- AlB3N3P [Cm], (010) surface, 5.6 Å film: PET-MAD-S 1.6 (machine-learned potential) surface energy σ 1.07 J/m^2
- ScSbSTe₂, nanosheet: HSE (remark: doubtful) CBM depth below vacuum 3.17 eV
- CuPtAl₆ [#123]: PET-OMat-S (machine-learned potential) V/N 15.1 Å^3/atom
- zinc-blende InN: DFT-LDA V/N 15.4 Å^3/atom [observed: InN (P63mc): volume 15.39 Å³/atom (diffraction)]
- Ga₂AlP₃, slab model of the (010) surface, ~12 Å thick ({110} of the parent cubic lattice), outermost P replaced by Sb: HSE06@PBE ionization potential (IP) 4.60 eV
- Fe₅Co₂PtNi₂ [#99]: SevenNet-0 (machine-learned potential) arithmetic mean of the Voigt and Reuss shear moduli 52.07 GPa, Hill Young's modulus EH 138.1 GPa, elastic constant C11 207.7 GPa, elastic constant C12 68.32 GPa, elastic constant C13 116.2 GPa, elastic constant C33 175.7 GPa
- Ge₂SiN₄ [#160], neutral Si-site vacancy (V_{Si}) (4-fold site), supercell of 28 atoms: GGA-PBE average outward displacement of the defect's nearest neighbors 0.206 angstrom, largest host-atom relaxation distance 0.210 angstrom
- Na₃Li₃Cl₄I₂ [#10], neutral Cl-site vacancy (V_{Cl}) (site 2 of 2), supercell of 24 atoms: GGA-PBEsol calculated widest gap in the density of states around EF 1.487 eV, calculated E_gap (HOMO-LUMO) 0.052 eV
- Ga₅As₂Sb₃ [#160], (112̄0) surface, 6.3 Å thin film: GGA-PBEsol nearest-neighbor distance averaged over all atoms 2.551 angstrom, slab thickness between the outermost nuclei 4.905 angstrom, shortest interatomic distance d_min 2.441 angstrom
- InGaP₂ [#156], (112̄0) surface, 6.0 Å thin film: r²SCAN nearest-neighbor distance averaged over all atoms 2.381 angstrom, slab thickness between the outermost nuclei 4.537 angstrom, shortest interatomic distance d_min 2.298 angstrom
- Pb2SSe [R-3m], Bi substituting for Pb, under +1.5% of biaxial strain in the (0001) plane ({111} on the underlying cubic axes), 1 in 14: GGA-PBE calculated E_gap (HOMO-LUMO) 0.000 eV
- Sn₄As₃ [#166], (101̄1) surface, 3.5 Å thin film: PBE+D3(BJ) (remark: doubtful) near-Fermi-level density of states (DOS, window half-width ≈ 0.2 eV) 0.352 states/eV per atom
- SrCu2Sb2 [P4/nmm]: GGA-PBEsol V/N 21.7 Å^3/atom
- W2Se3S, sheet: GGA-PBEsol (remark: doubtful) ionization potential (IP) 5.12 eV
- Sn₂Si₃ [#160], neutral Si-site vacancy (V_{Si}) (site 2 of 6), Si-rich environment, 30 atoms per supercell: MACE-MPA-0 (machine-learned potential) defect formation energy 1.09 eV
- InGaS₂ [#164], nanosheet, 3L: MACE-MPA-0+D3(BJ) (machine-learned potential) cleavage energy 0.33 J/m^2